When Zn<sub>3</sub>Au<sub>4</sub>Sc in P4/mmm, No. 123 is calculated with PET-OMAD-S (machine-learned potential) (remark: without LO-TO splitting), the highest zone-center phonon frequency is 226 cm⁻¹.
When BaMgCu in P4/nmm (on the lattice of BaMgAu) is calculated with WC (remark: doubtful: it relaxed to a cell whose proportions differ from the given one's by over 8%; without LO-TO splitting), the highest zone-center phonon frequency is 236 cm⁻¹.
We ran HSE06 hybrid DFT on AlNiRuHf in F-43m, No. 216 (remark: without LO-TO splitting) and found that its highest zone-center phonon frequency is 280 cm⁻¹.
We ran HSE06 hybrid DFT on Cu3AuN in Pm-3m (remark: without LO-TO splitting) and found that its highest zone-center phonon frequency is 556 cm⁻¹.
We ran DFT-LDA on NiS<sub>2</sub> in P-3m1, No. 164 (using the NiSe<sub>2</sub> cell parameters) (remark: without LO-TO splitting) and found that its highest zone-center phonon frequency is 311 cm⁻¹. In the lab, unstrained NiS2 (Pa-3) shows a highest zone-centre phonon of 490 cm⁻¹ (Raman).
When Sc<sub>2</sub>AsPSe<sub>6</sub>Te<sub>2</sub> in P1, No. 1 is calculated with PET-OMat-S (machine-learned potential) (remark: without LO-TO splitting), the highest zone-center phonon frequency is 393 cm⁻¹.
When MgLaNi2P2 in P-3m1 (-1% biaxial strain in the (11-20) plane) is calculated with r2SCAN meta-GGA (remark: without LO-TO splitting), the highest zone-center phonon frequency is 328 cm⁻¹.
We ran PET-OMAD-S (machine-learned potential) on NiBaSe<sub>3</sub> in P6<sub>3</sub>/mmc, No. 194 (remark: without LO-TO splitting) and found that its highest zone-center phonon frequency is 253 cm⁻¹.
When VPdNi2Ge2 in P4mm is calculated with r2SCAN meta-GGA (remark: without LO-TO splitting), the highest zone-center phonon frequency is 291 cm⁻¹.
We ran r2SCAN meta-GGA on 3C-SiC in F-43m (+2.25% shear strain between [110] and [001]) (remark: without LO-TO splitting) and found that its highest zone-center phonon frequency is 813 cm⁻¹. Experiment gives unstrained SiC (3C (zinc blende), F-43m) a highest zone-centre phonon of 797.5 cm⁻¹ (292 K, FTIR reflectance).
When FeAlO4 in P21/c (on the lattice of RuAlO4) is calculated with r2SCAN meta-GGA (remark: without LO-TO splitting), the highest zone-center phonon frequency is 678 cm⁻¹.
We ran PET-OMAD-S (machine-learned potential) on wurtzite GaN in P63mc (remark: without LO-TO splitting) and found that its highest zone-center phonon frequency is 673 cm⁻¹. In the lab, GaN (P63mc) shows a highest zone-centre phonon of 692 cm⁻¹ (300 K, inelastic x-ray scattering).
When CdIrSr<sub>2</sub> in Cm, No. 8 (+2.25% biaxial strain parallel to (001), zero out-of-plane strain) is calculated with MACE-MPA-0 (machine-learned potential) (remark: without LO-TO splitting), the highest zone-center phonon frequency is 149 cm⁻¹.
We ran MACE-MPA-0 (machine-learned potential) on ZnTiMg in P4/nmm, No. 129 (remark: doubtful: it relaxed to a cell whose proportions differ from the given one's by over 8%; without LO-TO splitting) and found that its highest zone-center phonon frequency is 246 cm⁻¹.
We ran DFT (PBEsol) on RbTe in Pbam, No. 55 (remark: without LO-TO splitting) and found that its highest zone-center phonon frequency is 157 cm⁻¹.
We ran PET-MAD-S 1.6 (machine-learned potential) on BaTeI in Immm, No. 71 (remark: without LO-TO splitting) and found that its highest zone-center phonon frequency is 180 cm⁻¹.
When Ba<sub>4</sub>Ge<sub>3</sub>O<sub>10</sub> in I4/mmm, No. 139 (+1.5% [110] uniaxial strain, lateral dimensions fixed) is calculated with DFT (PBEsol) (remark: without LO-TO splitting), the highest zone-center phonon frequency is 590 cm⁻¹.
We ran r2SCAN meta-GGA on Ga<sub>2</sub>CaSiN<sub>4</sub> in I-42m, No. 121 (P = 6 GPa) (remark: without LO-TO splitting) and found that its highest zone-center phonon frequency is 874 cm⁻¹.
When Mn<sub>2</sub>B in I4/mcm, No. 140 (using the Co<sub>2</sub>B cell parameters) is calculated with CHGNet 0.3.0 (machine-learned potential) (remark: without LO-TO splitting), the highest zone-center phonon frequency is 477 cm⁻¹.
We ran HSE06 hybrid DFT on hcp Hf (biaxial ε<sub>∥</sub> = +1%, (10-10) plane) (remark: without LO-TO splitting) and found that its highest zone-center phonon frequency is 96 cm⁻¹.
When Mg<sub>2</sub>C<sub>3</sub> in C2/m, No. 12 is calculated with optPBE-vdW (remark: without LO-TO splitting), the highest zone-center phonon frequency is 1674 cm⁻¹.
We ran HSE06 hybrid DFT on AuTa in P4/nmm, No. 129 (uniaxial [100] strain of -1.2%) (remark: without LO-TO splitting) and found that its highest zone-center phonon frequency is 186 cm⁻¹.
We ran DFT (PBEsol) on Ag<sub>3</sub>Ti in P6<sub>3</sub>/mmc, No. 194 (remark: without LO-TO splitting) and found that its highest zone-center phonon frequency is 210 cm⁻¹.
We ran PET-MAD-S 1.6 (machine-learned potential) on Sr2Ag3In in Cm (at 1 GPa) (remark: without LO-TO splitting) and found that its highest zone-center phonon frequency is 148 cm⁻¹.
We ran PBEsol+D3 on Mg3HgTe4 in P-43m (at 4 GPa) (remark: without LO-TO splitting) and found that its highest zone-center phonon frequency is 314 cm⁻¹.
We ran r2SCAN meta-GGA on Mg3ZnGe2O8 in R-3m (remark: without LO-TO splitting) and found that its highest zone-center phonon frequency is 768 cm⁻¹.
We ran PET-OMAD-S (machine-learned potential) on MoNb in Cmmm, No. 65 (remark: without LO-TO splitting) and found that its highest zone-center phonon frequency is 236 cm⁻¹.
When Ge<sub>3</sub>Si<sub>2</sub> in I4<sub>1</sub>/amd, No. 141 is calculated with HSE06 hybrid DFT (remark: without LO-TO splitting), the highest zone-center phonon frequency is 481 cm⁻¹.
We ran r2SCAN+rVV10 on Pt<sub>2</sub>HfSe<sub>5</sub>Te in Cm, No. 8 (remark: without LO-TO splitting) and found that its highest zone-center phonon frequency is 245 cm⁻¹.
When CdPt<sub>3</sub> in Pm-3m, No. 221 (+1.6% biaxial strain parallel to (001), zero out-of-plane strain) is calculated with r2SCAN meta-GGA (remark: without LO-TO splitting), the highest zone-center phonon frequency is 174 cm⁻¹.
When B<sub>3</sub>PAsSb in P3m1, No. 156 (biaxial ε<sub>∥</sub> = -2.25%, (0001) plane) is calculated with DFT (PBEsol) (remark: without LO-TO splitting), the highest zone-center phonon frequency is 796 cm⁻¹.
We ran DFT (PBEsol) on GaAl3N4 in P-43m (at 10 GPa) (remark: without LO-TO splitting) and found that its highest zone-center phonon frequency is 742 cm⁻¹.